Simulation summary

At the optB86b-vdW level, La$_{2}$PtPdP$_{2}$ (#187) shows a heat of formation of -1.38 eV per atom. At the DD-PBE0 level, AlSiP (P3m1) (-3% uniaxial strain along [0001]) shows a computed bandgap of 1.35 eV. According to MACE-MPA-0 (machine-learned potential), Pb3Sn2HgTe6 (C2/m) (remark: without LO-TO splitting) has a highest-frequency Γ mode without LO–TO splitting of 103 cm-1. At the rev-vdW-DF2 level, TiMo$_{2}$CN$_{2}$ (#8) shows a computed bandgap of 0.00 eV. According to AFQMC, Li$_{2}$TlPO$_{4}$ (#121) has a cohesive energy of the solid of 4.689 eV per atom. At the SevenNet-0 (machine-learned potential) level, Tl$_{2}$PbI$_{3}$Cl (#8) (remark: doubtful: it relaxed to a cell whose proportions differ from the given one's by over 8%) shows a θ$_{D}$^el of 67.36 K. According to WC, LiYPdPb (F-43m) (remark: doubtful: the gap is so narrow that the bands may be inverted) has an electron effective mass of 0.59 m_e. According to DFT-PBEsol, BaHfSe$_{3}$ (#2) has a mean atomic volume of 27.4 A^3/atom. At the PET-MAD-S 1.6 (machine-learned potential) level, CuNb$_{2}$Sb$_{3}$ (#115) (-0.75% uniaxial strain along [001]) (remark: without LO-TO splitting) shows a highest-frequency Γ mode without LO–TO splitting of 216 cm-1. At the DFT-PBEsol level, CsLiS (#194) shows a heat of formation of -1.16 eV per atom. According to SevenNet-0 (machine-learned potential), cubic perovskite SrFeO$_{3}$ (#221) (remark: without LO-TO splitting) has a highest-frequency Γ mode without LO–TO splitting of 462 cm-1. In the lab, SrFeO3 (Pm-3m) shows a highest zone-centre phonon of 559 cm⁻¹ (cubic perovskite, 300 K, far-infrared ellipsometry). According to DFT-PBEsol, Rb$_{4}$AuICl$_{2}$ (#10) has a G$_{H}$ of 6.56 GPa, an E$_{Hill}$ of 16.93 GPa, a VRH Poisson's ratio of 0.290, a longitudinal wave velocity of the polycrystalline aggregate of 2.397 km s⁻¹, a transverse wave speed c$_{T}$ in a polycrystalline solid of 1.304 km s⁻¹ and a θ$_{D}$^el of 127.0 K.